Simulation summary

Within r²SCAN, Cs1 Na1 S2 Zn1 [#15] is found to have a static dielectric constant of 9.2.
Within GGA-PBEsol, Rb2MgH4 [I4/mmm] (on the lattice of Cs2MgH4) is found to have a static dielectric constant of 8.9.
BaMgPH [P63mc] (-2% biaxial strain in the (0001) plane) was studied in GGA-PBEsol, where its static dielectric constant equals 12.9.
Ba2 La1 Nb1 O6 [#12] was studied in r²SCAN+D3(BJ)-ATM, where its static dielectric constant equals 45.1. Measurements on Ba2 La1 Nb1 O6 (C2/m) find a static permittivity of 45 (Hakki-Coleman resonator).
Within GGA-PBEsol, Ag1 Sc1 Se3 Sr1 [#63] (remark: doubtful) is found to have a static dielectric constant of 26.2.
Al2 Ga1 In2 N5 [#119] was studied in GGA-PBEsol (remark: doubtful), where its static dielectric constant equals 11.4.
Ba4 S5 Se1 [#8] was studied in GGA-PBEsol, where its static dielectric constant equals 19.6.
Within r²SCAN+D3(BJ)-ATM, Mg3ZnSTe3 [R3m] is found to have a static dielectric constant of 7.9.
Within r²SCAN, Ba2 F1 N1 [#166] (at 4 GPa) (remark: doubtful) is found to have a static dielectric constant of 75.5.
Cs2CdCl2Br2 [I4/mmm] was studied in SOGGA, where its static dielectric constant equals 7.9.
Within GGA-PBEsol, Ca1 O6 Sc2 Sn1 [#146] is found to have a static dielectric constant of 15.7.
Within r²SCAN+D3(BJ), As2 Cd1 Mg1 O8 Sr1 [#146] is found to have a static dielectric constant of 21.4.
Mg2 O3 Zn1 [#71] was studied in GGA-PBEsol, where its static dielectric constant equals 14.3.
Within r²SCAN, Al1 Mg2 Na1 Te4 [#121] (at 1.5 GPa) (remark: doubtful: it relaxed to a cell whose proportions differ from the given one's by over 8%) is found to have a static dielectric constant of 7.2.
Ba2SrSO6 [Fm-3m] was studied in GGA-PBEsol, where its static dielectric constant equals 16.7.
Within GGA-PBEsol, Ge1 Mg1 O6 Y2 [#148] is found to have a static dielectric constant of 39.5.
PbCO2Cl [C2/m] (-1% biaxial strain in the (010) plane) was studied in GGA-PBEsol, where its static dielectric constant equals 28.8.
Ga2 Li2 S2 Se1 Te1 [#5] was studied in r²SCAN, where its static dielectric constant equals 8.3.
RbScTe2 [R-3m] was studied in GGA-PBEsol (remark: doubtful), where its static dielectric constant equals 16.1.
Within r²SCAN, Pt1 Rb2 Te2 [#71] is found to have a static dielectric constant of 9.3.
Within GGA-PBEsol, Bi1 Na2 Te4 Y1 [#10] is found to have a static dielectric constant of 23.4.
KAg2RhF6 [R-3] (on the lattice of RbAg2RhF6) was studied in r²SCAN, where its static dielectric constant equals 6.6.
Within r²SCAN, Ba2 Nb2 O7 [#12] (-1.5% uniaxial strain along [010]) is found to have a static dielectric constant of 8.0.
Within r²SCAN, Sc2AlF9 [P-3m1] (-2.4% biaxial strain in the (0001) plane, other dimensions held) is found to have a static dielectric constant of 8.0.
SiCN2 [Pmn21] was studied in r²SCAN+D3(BJ), where its static dielectric constant equals 7.8.
Within GGA-PBEsol, Be4ZnSe5 [R3m] is found to have a static dielectric constant of 8.3.
BiO2 [C2/c] was studied in r²SCAN+D4, where its static dielectric constant equals 26.4.
Rb1 Se4 Tl1 Y2 [#187] was studied in GGA-PBEsol, where its static dielectric constant equals 15.2.
Within GGA-PBEsol, SrCaO4 [C2] is found to have a static dielectric constant of 8.9.
Nb1 O4 Tl1 [#13] was studied in r²SCAN, where its static dielectric constant equals 25.5.
Within GGA-PBEsol, CaMgAsO4F [C2/c] is found to have a static dielectric constant of 11.5.
Within r²SCAN, Ir1 Rb1 S2 [#166] (on the lattice of KIrS2) is found to have a static dielectric constant of 9.4.